GGA-PBEsol run on intermetallic FeNi3Al4 in P4/mmm, No. 123, (100) in-plane biaxial strain of -2.4% finished: volume = 11 Å^3/atom
LAK run on TaVPd2Si4 (tantalum vanadium palladium silicide) in P4/mmm, No. 123 finished: calculated energy band gap = 0.0 eV
GGA-PBEsol run on ordered Cd0.25Zn0.75S0.5Se0.5 in R3m, No. 160 finished: Debye temperature from elastic constants = 269.2 K
DD-PBE0 run on BN in Fmm2, +3.6% shear strain between [001] and [010] finished: calculated min. direct gap = 6.762 eV [measured: BN (hexagonal (h-BN), P63/mmc): smallest direct gap 6.45 eV (film, doped, 300 K, photocurrent excitation spectroscopy)]
GGA-PBEsol run on Ba4O3F in Pm-3m, No. 221 finished: bulk modulus = 74 GPa
GGA-PBEsol run on TaTiSi (tantalum titanium silicide) in Fmmm, No. 69, at the lattice parameters of HfTiSi finished: bulk resistivity at room temperature = 42 μΩ·cm
r2SCAN-L run on intermetallic Hf2WAg in P4/mmm, No. 123 finished: density of states N(E) averaged over approximately E_F ± 0.2 eV = 0.799 states/eV per atom, average electron speed at the Fermi level = 4.001 10⁵ m/s
r2SCAN+D3(BJ) run on VW3 in P4/mmm finished: ΔH_f = -0.1 eV atom⁻¹
r²SCAN run on TiNb2Ru2N5 in P3m1 finished: volume = 10 Å^3/atom
HSE run on NiO in R-3m finished: ΔH_f = -1.5 eV atom⁻¹ [measured: formation enthalpy -239.7 kJ/mol (powder, 298 K, experimental value from Kubaschewski's thermochemical tables)]
MACE-MPA-0 (machine-learned potential) run on Na2SrSnBr6 (sodium strontium tin bromide) in R3, No. 146 finished: bulk modulus = 19 GPa
HSE run on ZrPb2CGe2 in I-4m2, No. 119 finished: density of states N(E) averaged over approximately E_F ± 0.2 eV = 0.236 states/eV per atom
GGA-PBEsol run on calcite CaCO3 in R-3c, at 2.5 GPa finished: bulk modulus = 93 GPa [measured: CaCO3 (calcite, R-3c) at ambient pressure: bulk modulus 69 GPa (298 K)]
HSE run on ordered MgLaAgSi1.5Ge0.5 in C2, No. 5 finished: calculated energy band gap = 0.0 eV
mBEEF run on Ca2MgO3 (calcium magnesium oxide) in Immm, No. 71, 3 GPa finished: calculated min. direct gap = 5.283 eV
rSCAN run on CsCl3 (cesium chloride) in R-3m, No. 166 finished: calculated min. direct gap = 3.272 eV
HSE run on lithium metathiogermanate in Cc, No. 9 finished: calculated min. direct gap = 3.675 eV, harmonic average of the effective mass of holes over crystal directions = 0.808 m_0
LDA run on RbAg3Te2 (rubidium silver telluride) in P-3m1, No. 164 (remark: without LO-TO splitting) finished: highest optical phonon frequency at Γ = 242 cm⁻¹
MACE-MPA-0 (machine-learned potential) run on AgZnVSO3 in P1, No. 1 finished: lowest ω_opt(Γ) (< 0 if imaginary) = 41.24 cm⁻¹
PET-OMat-S (machine-learned potential) run on ReVB2 in Amm2 finished: bulk modulus = 295 GPa
r²SCAN run on intermetallic Hf2PtAl3 in Cmmm, No. 65 finished: density of states N(E) averaged over approximately E_F ± 0.2 eV = 0.471 states/eV per atom
r²SCAN run on CaZrGeO5 in C2/c, -1.6% biaxial strain in the (001) plane finished: strain energy per atom = 4.685 meV per atom, average in-plane stress (σ_xx + σ_yy)/2 (tensile > 0) = -3.571 GPa
AM05 run on Sr3InO (strontium indium oxide) in Pm-3m, No. 221 (remark: without LO-TO splitting) finished: highest optical phonon frequency at Γ = 216 cm⁻¹
LDA run on B2 PtAl (remark: without LO-TO splitting) finished: highest optical phonon frequency at Γ = 227 cm⁻¹